Simulation summary

Task: estimate the HSEsol result for the (11-20) facet of ordered Si0.5Ge0.25Sn0.25 [P3m1, trigonal] (4.1 Å layer with hydrogen surface passivation).
Answer: ionization potential 5.9 eV

Q: What does HSE06@PBE give for the (10-10) facet of wurtzite SiC (10.7 Å layer with hydrogen surface passivation)?
A: The ionization potential is 5.5 eV.

Q: What does LDA give for a 2D sheet of ordered In0.5Ga0.5Se [Cm, monoclinic] (1 layer thick)?
A: The ionization potential is 5.9 eV.

Task: estimate the HSE06@PBE result for the (11-20) facet of ordered Cd0.5Zn0.5Se [P3m1, trigonal] (10.3 Å thick layer).
Answer: ionization potential 6.3 eV

Task: estimate the PBE result for the (11-20) facet of CuInO2 [R3m, rhombohedral] (3.5 Å thick layer).
Answer: ionization potential 5.1 eV

Task: estimate the PBE result for a sheet of CrSBr.
Answer: ionization potential 5.9 eV

Task: estimate the HSEsol result for the (100) facet of stishovite (SiO2) (18.9 Å thick layer).
Answer: ionization potential 10.0 eV
Experimentally, SiO2 (amorphous) has an ionisation energy of 9.4 eV.

Task: estimate the PBE result for the (010) facet of Ga3PSb2 [Imm2, orthorhombic] (6.3 Å thick layer).
Answer: ionization potential 4.8 eV

Task: estimate the PBEsol+D3(BJ) result for the (0001) facet of rh-In2O3 (9.6 Å thick layer).
Answer: ionization potential 7.1 eV
As measured, In2O3 (Ia-3) has an ionisation energy of 8.15 eV.

Q: What does PBEsol give for the (11-20) facet of ordered PbS0.5Se0.5 [R-3m, rhombohedral] (8.5 Å thick layer)?
A: The ionization potential is 4.7 eV.

Task: estimate the r2SCAN+D3(BJ) result for the (001) surface of Hg [Im-3m] (5.7 Å film).
Answer: ionization potential 5.5 eV

Q: What does PBEsol+D3(BJ) give for the (0001) facet of ilmenite-type ZnSnO3 (19.1 Å thick layer)?
A: The ionization potential is 6.9 eV.

Task: estimate the r2SCAN+rVV10 result for a 2D sheet of PbZnO2 [P4mm, tetragonal] (4 ML) (remark: doubtful).
Answer: ionization potential 4.3 eV

Q: What does PBEsol+D3 give for a 2D sheet of ordered InSe0.5S0.5 [P21/m, monoclinic] (1 layer thick)?
A: The ionization potential is 5.7 eV.

Q: What does r2SCAN0+D4 give for the (100) facet of ordered K0.4Na0.6Cl [I4/mmm, tetragonal] (4.2 Å thick layer)?
A: The ionization potential is 7.8 eV.

Task: estimate the HSE06@PBE result for the (100) facet of Rb2S3 [Cmc21, orthorhombic] (3.8 Å thick layer).
Answer: ionization potential 5.2 eV

Task: estimate the PBE+D3(BJ) result for the (11-20) facet of CaHCl [P63/mmc, hexagonal] (7.7 Å thick layer).
Answer: ionization potential 5.1 eV

Q: What does rev-vdW-DF2 give for a 2D sheet of TlInAl2Br8 [P-1, triclinic] (1 layer thick)?
A: The ionization potential is 6.2 eV.

Task: estimate the HSE06@PBE result for a 2D sheet of GaS [R-3m, rhombohedral] (1 layer thick).
Answer: ionization potential 6.8 eV
When GaS (P63/mmc) is measured, the ionisation energy is 6.5 eV (ultraviolet photoemission in ultrahigh vacuum).

Q: What does HSE06 give for the (111) facet of PbF2 [Fm-3m, cubic] (3.5 Å thick layer)?
A: The ionization potential is 7.9 eV.

Q: What does HSE06@PBE give for a 2D sheet of Bi2In2As3Br3 (remark: doubtful)?
A: The ionization potential is 5.7 eV.

Task: estimate the r2SCAN result for the (100) facet of ordered Sn0.5Si0.5O2 [Pmn21, orthorhombic] (7.4 Å thick layer).
Answer: ionization potential 6.7 eV

Q: What does PBE give for the (100) facet of ordered Sn0.5Ge0.5O2 [Cmmm, orthorhombic] (6.5 Å thick layer)?
A: The ionization potential is 8.1 eV.

Task: estimate the PBEsol result for the (11-20) facet of ordered Ga0.4Al0.6As [Cm, monoclinic] (8.0 Å thick layer).
Answer: ionization potential 5.2 eV